First-principles data

1. Bi12TiO20 (I23): AM05 elastic constant C33 112 GPa, elastic constant C44 22.6 GPa, elastic constant C66 22.6 GPa; vs lab value: C44 = 24 GPa (295 K)
2. calcite-type CoCO₃: r²SCAN0 elastic constant C33 168 GPa, elastic constant C44 58.5 GPa, elastic constant C66 83.2 GPa
3. YB₆ (Pm3̄m, #221): MS2 elastic constant C33 488 GPa, elastic constant C44 35.7 GPa, elastic constant C66 35.7 GPa
4. half-Heusler TiCoSb (F4̄3m, #216): rev-vdW-DF2 elastic constant C33 268 GPa, elastic constant C44 68.5 GPa, elastic constant C66 68.5 GPa
5. Bi12SiO20 (I23): AM05 elastic constant C33 114 GPa, elastic constant C44 22.7 GPa, elastic constant C66 22.7 GPa; vs lab value: C44 = 24.7 GPa
6. LiLuF₄ (I4₁/a, #88): HSE06 elastic constant C33 172 GPa, elastic constant C44 42.2 GPa, elastic constant C66 26.0 GPa
7. Bi₂Ge₃O₉ (P6₃/m, #176): rVV10 elastic constant C33 79.2 GPa, elastic constant C44 25.6 GPa, elastic constant C66 39.7 GPa
8. L12 ZrRh3 (Pm-3m): optB86b-vdW elastic constant C33 339 GPa, elastic constant C44 152 GPa, elastic constant C66 152 GPa
9. B1 KF: revPBE elastic constant C33 44.4 GPa, elastic constant C44 13.3 GPa, elastic constant C66 13.3 GPa; vs lab value: C44 = 12.8 GPa (rock salt, single crystal)
10. NaSi₃BO₈ (P1̄, #2): revPBE elastic constant C33 99.4 GPa, elastic constant C44 54.3 GPa, elastic constant C66 33.1 GPa
11. RhAs3 (Im-3): MS2 elastic constant C33 251 GPa, elastic constant C44 80.1 GPa, elastic constant C66 80.1 GPa
12. xenotime-type LuPO₄: r²SCAN0 elastic constant C33 416 GPa, elastic constant C44 89.9 GPa, elastic constant C66 23.7 GPa; vs lab value: C33 = 382 GPa (Brillouin scattering), C44 = 84.6 GPa (Brillouin scattering), C66 = 21.7 GPa (Brillouin scattering)
13. Tl3AsSe3 (R3m): vdW-DF-cx elastic constant C33 36.8 GPa, elastic constant C44 8.7 GPa, elastic constant C66 8.4 GPa; vs lab value: C33 = 37.2 GPa (acoustic velocity), C44 = 8.15 GPa (acoustic velocity)
14. MgAl2O4 spinel (Fd-3m): optB86b-vdW elastic constant C33 264 GPa, elastic constant C44 144 GPa, elastic constant C66 144 GPa; vs lab value: C44 = 154.8 GPa (spinel, 293 K)
15. C-type Sc₂O₃: PBE0 elastic constant C33 293 GPa, elastic constant C44 94.9 GPa, elastic constant C66 94.9 GPa
16. perovskite SmScO₃: GGA-PBE elastic constant C33 277 GPa, elastic constant C44 80.9 GPa, elastic constant C66 98.9 GPa
17. Ta₄AlC₃ (P6₃/mmc, #194): vdW-DF3-opt2 elastic constant C33 423 GPa, elastic constant C44 145 GPa, elastic constant C66 164 GPa
18. rocksalt MgS: revPBE+D3 elastic constant C33 178 GPa, elastic constant C44 57.5 GPa, elastic constant C66 57.5 GPa
19. FeOCl (Pmmn, #59): rev-vdW-DF2 elastic constant C33 31.0 GPa, elastic constant C44 11.7 GPa, elastic constant C66 46.3 GPa
20. cubic BaTiO₃: BLYP elastic constant C33 257 GPa, elastic constant C44 115 GPa, elastic constant C66 115 GPa; vs lab value: C44 = 108 GPa (cubic, single crystal, paraelectric phase)
21. ZnAl2O4 spinel (Fd-3m): r²SCAN+rVV10 elastic constant C33 309 GPa, elastic constant C44 149 GPa, elastic constant C66 149 GPa; vs lab value: C44 = 139 GPa (spinel, single crystal, 298 K, Brillouin scattering)
22. CrOCl (Pmmn, #59): LAK elastic constant C33 54.3 GPa, elastic constant C44 17.3 GPa, elastic constant C66 64.9 GPa
23. NaCrSi2O6 (C2/c): rVV10 elastic constant C33 274 GPa, elastic constant C44 66.1 GPa, elastic constant C66 93.6 GPa
24. ferroelectric LiNbO3 (R3c): HSE06+D3 elastic constant C33 260 GPa, elastic constant C44 69.0 GPa, elastic constant C66 78.9 GPa; vs lab value: C33 = 245 GPa (trigonal, single crystal, 298 K), C44 = 60 GPa (single crystal), C66 = 75 GPa (single crystal, constant electric field)